Q: What does DFT (PBE) give for GeAs2S2Te2 [Imm2, #44]?
A: The crystal density is 5.009 g/cc, the avg. NN distance rNN is 2.455 Å, the a is 5.493 Å, the cell length b is 5.723 Å, the c is 11.43 Å and the average distance from the As site to its first coordination shell is 2.809 Å.

Task: estimate the DFT (PBE) result for MgCdSn2Se4 [Cmmm, #65].
Answer: crystal density 5.686 g/cc, avg. NN distance rNN 2.898 Å, a 8.295 Å, cell length b 11.72 Å, c 4.146 Å and average distance from the Se site to its first coordination shell 2.975 Å

Q: What does DFT (r2SCAN) give for TiSi7C8 [P3m1, #156]?
A: The crystal density is 3.313 g/cc, the avg. NN distance rNN is 1.894 Å, the a is 3.106 Å, the c is 20.43 Å and the average Ti-site bond length (4 nearest neighbors) is 1.994 Å.

Q: What does DFT (PBE) give for RuNbN2 [P3m1, #156]?
A: The crystal density is 7.312 g/cc, the avg. NN distance rNN is 1.987 Å, the a is 3.278 Å, the c is 5.418 Å and the average Ru-site bond length (4 nearest neighbors) is 1.977 Å.

Task: estimate the DFT (LDA) result for MnPd [Pm-3m, #221] (remark: not the ground state).
Answer: crystal density 9.649 g/cc, avg. NN distance rNN 2.622 Å, a 3.028 Å and average Pd-site bond length (8 nearest neighbors) 2.622 Å
As measured, MnPd (Pm-3m) has a = 3.15 Å (diffraction).

Task: estimate the DFT (PBEsol) result for In5PAs4 [I-4m2].
Answer: crystal density 5.427 g/cc, avg. NN distance rNN 2.614 Å, a 4.291 Å, c 30.07 Å and average In-site bond length (4 nearest neighbors) 2.620 Å

Q: What does DFT (r2SCAN) give for MoNb2CN2 [P3m1, #156]?
A: The crystal density is 8.281 g/cc, the avg. NN distance rNN is 2.158 Å, the a is 3.111 Å, the c is 7.698 Å and the average Mo-site bond length (6 nearest neighbors) is 2.216 Å.

Task: estimate the DFT (r2SCAN) result for CsTlCl3 [Fm-3m] (+2% uniaxial strain along [110]).
Answer: crystal density 4.221 g/cc, avg. NN distance rNN 2.901 Å, distance from chlorine to the closest atom in its first coordination shell 2.603 Å, first-shell Cl bond distance (max.) 2.987 Å and average lateral strain -0.755 %

Task: estimate the DFT (PBEsol) result for W2CrOsO12 [Imm2, #44].
Answer: crystal density 6.321 g/cc, avg. NN distance rNN 1.808 Å, a 7.437 Å, cell length b 7.468 Å, c 7.586 Å and average Os-site bond length (5 nearest neighbors) 1.846 Å

Q: What does DFT (PBE) give for In2YAlN4 [P3m1, #156]?
A: The crystal density is 5.461 g/cc, the avg. NN distance rNN is 2.085 Å, the a is 3.530 Å, the c is 11.31 Å and the average Y-site bond length (4 nearest neighbors) is 2.210 Å.

Q: What does PBE+D3(BJ) give for InSbTe3 [C2/m]?
A: The crystal density is 6.673 g/cc, the avg. NN distance rNN is 2.976 Å, the a is 19.87 Å, the cell length b is 4.287 Å, the c is 7.304 Å and the angle between the a and c axes of the conventional cell is 97.79 degrees.

Q: What does DFT (PBE) give for RhCo4Al7 [Pmmm, #47]?
A: The crystal density is 4.887 g/cc, the avg. NN distance rNN is 2.426 Å, the a is 4.166 Å, the cell length b is 5.296 Å, the c is 8.125 Å and the average Rh-site bond length (10 nearest neighbors) is 2.673 Å.

Task: estimate the DFT (r2SCAN) result for Hf3Bi [P63/mmc, #194].
Answer: crystal density 13.87 g/cc, avg. NN distance rNN 3.086 Å, a 6.283 Å, c 5.216 Å and average Hf-site bond length (12 nearest neighbors) 3.155 Å

Q: What does DFT (r2SCAN) give for LiAsF6 [R-3, #148] (-0.8% biaxial strain in the (0001) plane) (remark: doubtful: the pseudopotential, basis or grid may have caused an error)?
A: The crystal density is 3.661 g/cc.

Task: estimate the PBE+D3(BJ) result for SbB3N4 [Pmm2, #25].
Answer: crystal density 3.332 g/cc, avg. NN distance rNN 1.481 Å, a 2.638 Å, cell length b 6.462 Å, c 6.145 Å and average Sb-site bond length (3 nearest neighbors) 2.233 Å

Task: estimate the DFT (PBEsol) result for NdRu3Si2 [P6/mmm, #191].
Answer: crystal density 8.657 g/cc, avg. NN distance rNN 2.546 Å, a 5.566 Å, c 3.601 Å and average Nd-site bond length (20 nearest neighbors) 3.313 Å